With r²SCAN, we obtain for wurtzite MgTe (ε_biax = -0.5% in the (0001) plane) a volume of 33.5 Å³ per atom. As measured, unstrained MgTe (P63mc) has a volume of 32.42 Å³/atom (diffraction).
Calculations on TiTaGe4 (F222) with MACE-MPA-0 (machine-learned potential) yield a volume of 16.1 Å³ per atom.
With GGA-PBE, we obtain for tetragonal C1 Si1 V2 (P4/mmm) a volume of 11.8 Å³ per atom.
Calculations on CuAu-type In₀.₅Ga₀.₅As with r²SCAN yield a volume of 25.5 Å³ per atom.
Calculations on trigonal ordered MoSe₀.₅Te₁.₅ (P3m1) (uniaxial [112̄0] strain of -1%) with PET-MAD-S 1.6+D3(BJ) (machine-learned potential) yield a volume of 24.1 Å³ per atom.
With GGA-PBE, we obtain for Ta3Nb2C5 (R-3m) (+0.5% biaxial strain in the (0001) plane) a volume of 11.3 Å³ per atom.
Calculations on trigonal Co2 Ir1 Si6 (P3̄m1) with GGA-PBEsol yield a volume of 13.4 Å³ per atom.
Calculations on tetragonal Ba2 O9 Sr1 Ti3 (P4mm) (ε_biax = -0.8% in the (001) plane) with PET-MAD-S 1.6 (machine-learned potential) yield a volume of 12.5 Å³ per atom.